Computed values

Task: estimate the r²SCAN+rVV10 result for Dy$_{3}$TlS(101) (space group Pnma, No. 62).
Answer: work function 3.27 eV

Experiment gives Ga2AlN3 (alloy, P63mc) a band gap of 4.09 eV (film, photoluminescence peak).
Task: estimate the HSE06 hybrid DFT result for Ga$_{2}$AlN$_{3}$ (space group Cmc2$_{1}$, No. 36).
Answer: calculated E$_{g}$ (direct) 4.02 eV, calculated band gap including spin-orbit coupling 4.02 eV, ρ$_{calc}$ 5.23 g/cm^3 and formation energy ΔE$_{cp}$ relative to the most competing phases 2 meV atom⁻¹

Q: What does r2SCAN meta-GGA give for hexagonal Mn$_{3}$Ga?
A: The heat of formation is -0.15 eV per atom.

Q: What does r2SCAN meta-GGA give for Ag$_{6}$Cd(10-10) (space group R-3, No. 148)?
A: The γ$_{surf}$ is 0.90 J/m².

Task: estimate the r²SCAN with independent particles and HSE06's gap, where absorption reaches 1 per μm result for Na$_{4}$CdP$_{2}$ (space group R-3m, No. 166) (remark: by direct transitions alone, 0.52 eV above the indirect gap).
Answer: photon energy at which the absorption coefficient reaches 1 μm⁻¹ 1.94 eV

Task: estimate the r2SCAN meta-GGA result for Mg$_{2}$HgTe$_{3}$ (space group Cc, No. 9).
Answer: bulk modulus B$_{0}$ 38 GPa

Task: estimate the Boltzmann equation in r²SCAN+rVV10 result for TlCrSnS$_{4}$ (space group Pm, No. 6) (remark: without scattering by spins).
Answer: ratio of largest to smallest principal lattice thermal conductivity at 300 K from the phonon Boltzmann equation at the r²SCAN level 6.28, lowest directional κ$_{L}$ at 300 K (r2SCAN, phonon BTE) 0.82 W/(m·K) and average lattice thermal conductivity at 300 K (r2SCAN+rVV10) 2.82 W/(m·K)

Task: estimate the DD-r²SCANH with spin-orbit coupling result for ordered CdSn$_{0.5}$Si$_{0.5}$As$_{2}$ (space group I-4, No. 82).
Answer: calculated band gap 0.86 eV

Task: estimate the r2SCAN meta-GGA result for La3NS3 (space group Pnma).
Answer: volume per atom 24.3 A^3/atom

Task: estimate the r2SCAN meta-GGA result for La$_{3}$PbC (space group Pm-3m, No. 221).
Answer: r2SCAN plasma frequency 2.95 eV, 300 K resistivity of 8-nm-wide square nanowires calculated with the r²SCAN functional 121.1 uOhm cm, ρ$_{ph}$(77 K) from Ziman's resistivity formula 17.80 uOhm cm, r2SCAN Drude scattering time τ at 300 K 5.7 fs, r2SCAN relative temperature coefficient of the electron-phonon resistivity, d(ln ρ)/dT, at 300 K 0.362 % per K and resistivity anisotropy ρ$_{max}$/ρ$_{min}$ (r2SCAN) 1.00

Q: What does r2SCAN meta-GGA give for Sc3RuB7 (space group Cmcm)?
A: The twice the first moment of the Eliashberg function α²F(ω) in r2SCAN is 916 meV² and the α²F-weighted log-average phonon energy from r2SCAN is 44.7 meV.

Q: What does r2SCAN meta-GGA give for YSi3 (space group I4/mmm)?
A: The heat of formation is -0.32 eV per atom.

Q: What does Boltzmann equation in r²SCAN+U give for NiSeO$_{4}$ (space group Cmcm, No. 63) (remark: without scattering by spins)?
A: The lattice thermal conductivity anisotropy κ$_{max}$/κ$_{min}$ at 300 K (r2SCAN+U, BTE) is 1.43, the κ$_{lat}$ along the lowest-conductivity axis (T = 300 K, BTE, r²SCAN+U) is 9.27 W/(m·K) and the average κ$_{lat}$ (r2SCAN+U, 300 K) is 10.9 W/(m·K).

Q: What does r2SCAN meta-GGA give for Cd$_{6}$GeO$_{8}$(211) (space group Fm-3m, No. 225) (remark: perhaps lowered by a distortion)?
A: The γ$_{surf}$ is 1.33 J/m².

Task: estimate the r2SCAN meta-GGA result for OsSn (space group P2$_{1}$3, No. 198).
Answer: r2SCAN phonon thermal conductivity in the a direction at 300 K from Boltzmann transport theory 3.41 W/(m·K), lattice contribution to the thermal conductivity along b at 300 K (Boltzmann transport, r2SCAN meta-GGA) 3.41 W/(m·K), c-axis lattice thermal conductivity at 300 K from the Boltzmann transport equation with r2SCAN 3.41 W/(m·K), cutoff MFP giving half of the total lattice thermal conductivity at 300 K by the BTE with the r2SCAN meta-GGA 22.2 nm, isotopically pure average lattice thermal conductivity at 300 K (r2SCAN, BTE) 3.44 W/(m·K) and r2SCAN BTE 4ph share of heat-carrying phonon scattering at T = 300 K 4.5 %

Task: estimate the HSE06 hybrid DFT result for La$_{6}$Sn$_{3}$N$_{2}$ (space group I4/mmm, No. 139).
Answer: heat of formation -1.09 eV per atom

Q: What does r2SCAN meta-GGA give for La$_{4}$Sn$_{2}$Sb (space group I-42d, No. 122) (remark: the magnetic order is undecided)?
A: The net magnetic moment μ is 0.10 μ_B/atom.

Task: estimate the HSE06 hybrid DFT result for Sr$_{2}$SnO$_{4}$ (space group Cmce, No. 64).
Answer: net magnetic moment μ 0.00 μ_B/atom

Q: What does PBEsol, quasi-harmonic to first order give for Fe$_{5}$Pd$_{7}$ (space group C2/m, No. 12)?
A: The orientationally averaged linear TEC α at T = 300 K (GGA-PBEsol) is 10.47 ppm/°C, the average linear thermal expansion coefficient from 300 to 1000 K calculated with PBEsol is 10.9 ppm/°C, the PBEsol Grüneisen parameter γ at 300 K is 1.99 and the PBEsol thermal pressure coefficient at 300 K is 5.91 MPa/K.

Task: estimate the HSE06, on the structure from r²SCAN+U, of the electrons alone, at long wavelengths result for SrLaFeSnO$_{6}$ (space group Pc, No. 7).
Answer: birefringence magnitude 0.017 and optical refractive index 2.110

Task: estimate the Boltzmann equation in r²SCAN+U result for Cu2Mg3(AsO4)4 (space group P1).
Answer: wave-like tunneling fraction of the lattice thermal conductivity at 300 K from the Boltzmann transport equation with r2SCAN+U 15.55 %, lattice thermal conductivity anisotropy κ$_{max}$/κ$_{min}$ at 300 K (r2SCAN+U, BTE) 1.93, κ$_{lat}$ along the lowest-conductivity axis (T = 300 K, BTE, r²SCAN+U) 2.07 W/(m·K), average phonon linewidth-to-frequency ratio at 300 K from the Boltzmann transport equation with r2SCAN+U 2.33 % and Tr(κ$_{ph}$)/3 at 300 K from the phonon Boltzmann equation at the r2SCAN+U level 3.00 W/(m·K)

Task: estimate the r²SCAN with independent particles and HSE06's gap, at long wavelengths result for Cu2Al2Se3S (space group C2).
Answer: IPA birefringence Δn(0) in the static limit 0.035 and long-wavelength refractive index (IPA) 2.47

Q: What does r2SCAN meta-GGA give for Y$_{3}$Zr$_{5}$O$_{3}$N$_{4}$ (space group R3m, No. 160)?
A: The bulk modulus B$_{0}$ is 180 GPa.

Q: What does G0W0 from r²SCAN (with r²SCAN's spin-orbit coupling added) give for Sr2ZnS3 (space group Pnma)?
A: The calculated minimum direct band gap (G0W0+SOC) is 4.08 eV and the calculated ΔE$_{g}$ (direct minus fundamental, SOC-corrected G0W0) is 0.00 eV.